Calculated properties

| Formula | Symmetry | System | experimental value | Functional | Remark | Result |
|---|---|---|---|---|---|---|
| rock-salt YN | - | (001) surface, thickness t = 9.8 Å | bulk YN (Fm-3m): smallest direct gap = 1.45 eV (powder, optical absorption edge) | HSE06@PBE | - | calculated smallest direct gap 1.400 eV |
| rhombohedral InGaO$_3$ | R32, #155 | N-for-O substitution (next to 2 Ga), substitution level 1/24 | undoped InGaO3 (β-Ga2O3 type, C2/m): band gap = 3.3 eV (approximate) | PBE0@PBE | doubtful | calculated widest gap near the Fermi level 2.875 eV |
| monoclinic AgCuS$_2$ | P2$_1$/c, #14 | - | - | PBE+D3(BJ) | - | density of states within about 0.2 eV of the Fermi level 0.391 states/eV per atom |
| MgTiAgTl | F-43m | (110) surface, 12.0 Å film | - | GGA-PBE | - | density of states at the Fermi level 0.800 states/eV per atom |
| monoclinic Co$_4$HfZrSi$_4$ | C2/m, #12 | (010) surface, thickness t = 5.5 Å | - | r²SCAN | - | work function 4.54 eV |
| SnGe4C | P3m1 | - | - | LDA | - | density of states within about 0.4 eV of the Fermi level 0.153 states/eV per atom |
| Ti2Cu | I4/mmm | (100) surface, 5.8 Å film | - | GGA-PBEsol | - | surface energy 2.23 J/m2 |
| monoclinic AgCuIn$_6$ | C2/m, #12 | (110) surface, thickness t = 7.8 Å | - | GGA-PBEsol | - | mean distance to the nearest neighbour 2.706 Å; distance between the film's outermost nuclei 6.381 Å; shortest distance between two atoms 2.655 Å |
| L11 NiCu | - | (10-10) surface, thickness t = 4.3 Å | - | PW91 | - | work function 4.73 eV |
| trigonal ordered Mg$_{0.5}$Cd$_{0.5}$S | P3m1, #156 | (11-20) surface, thickness t = 10.2 Å | - | r²SCAN+rVV10 | - | electron affinity 3.65 eV |
| rhombohedral MgScAlO$_4$ | R3m, #160 | (11-20) surface, thickness t = 4.9 Å | - | revPBE | - | electron affinity 1.57 eV |
| monoclinic TiSnSe$_2$Te$_2$ | Pm, #6 | 2D sheet, 2 monolayers | - | r²SCAN+rVV10 | - | density of states within about 0.2 eV of the Fermi level 0.199 states/eV per atom |